Simulation summary

Crystal, Space group, lab value, Theory, Volume [Å3/atom]
B2 MgAg, Pm-3m, volume = 18.00 Å³/atom (diffraction), GGA-PBEsol, 17.8